r²SCAN0 run on rock-salt KBr finished: G (polycrystalline average) = 8.78 GPa, isotropic Young's modulus = 22.3 GPa, polycrystalline Poisson's ratio ν = 0.269, elastic modulus C11 = 38.9 GPa, elastic modulus C12 = 4.7 GPa, elastic modulus C13 = 4.7 GPa [measured: shear modulus 7.2 GPa (rocksalt), Young's modulus 27 GPa, Poisson's ratio 0.3 (rocksalt), C11 35 GPa (NaCl type, single crystal), C12 5.8 GPa (adiabatic)]
MS2 run on C15 CaAl2 (space group Fd-3m, No. 227) finished: G (polycrystalline average) = 43.0 GPa, isotropic Young's modulus = 104 GPa, polycrystalline Poisson's ratio ν = 0.213, elastic modulus C11 = 123 GPa, elastic modulus C12 = 29.3 GPa, elastic modulus C13 = 29.3 GPa [measured: Young's modulus 85.5 GPa (nanoindentation), C11 97 GPa]
optB88-vdW run on orthorhombic KCN (space group Pmmn, No. 59) finished: G (polycrystalline average) = 6.10 GPa, isotropic Young's modulus = 16.5 GPa, polycrystalline Poisson's ratio ν = 0.354
AM05 run on hercynite (FeAl2O4) finished: G (polycrystalline average) = 79.7 GPa, isotropic Young's modulus = 211 GPa, polycrystalline Poisson's ratio ν = 0.320, elastic modulus C11 = 266 GPa, elastic modulus C12 = 159 GPa, elastic modulus C13 = 159 GPa [measured: shear modulus 84 GPa (hercynite spinel), Poisson's ratio 0.324 (spinel, 298 K, Hill average from single-crystal constants, ultrasonic pulse), C11 266 GPa (single crystal, MHz ultrasonics), C12 182.5 GPa (single crystal, MHz ultrasonics)]